Computed values

Formula & Symmetry & System & Functional & Volume [Å³/atom] & expt. \\
\hline
NbAl3 & Pm-3m & - & r²SCAN & 15.7 & - \\
F6 Rb2 Zn1 & Fm-3m & - & AM05 & 17.5 & - \\
S4 Se1 Sn5 & R-3m & - & GGA-PBEsol & 24.2 & - \\
CaSiN$_2$ (calcium silicon nitride) & I-42d & at 15 GPa & mBEEF & 11.0 & CaSiN2 (Pbca) at ambient pressure: volume = 12.11 Å³/atom (150 K, diffraction) \\
Cu2 Ga1 In1 Ti2 & P-6m2 & - & GGA-PBEsol & 15.1 & - \\
LiBSiO4 & I-4 & - & r²SCAN & 9.4 & volume = 9.29 Å³/atom (diffraction) \\
TaNi6Tl & P4/mmm & - & r2SCAN+rVV10 & 12.4 & - \\
Ni4Sn5Ge3 & P-43m & - & r2SCAN+SOC & 18.3 & - \\
In2AlP3 & P63mc & - & GGA-PBEsol & 23.7 & - \\
Ca2 Dy1 O3 & P-3m1 & - & MACE-MPA-0 (machine-learned potential) & 14.5 & - \\
TeOSe & P21/m & - & HSE06+D3(BJ) & 19.0 & - \\
Al1 Ni6 Zr1 & P4/mmm & +3% biaxial strain in the (110) plane & HSE & 12.3 & - \\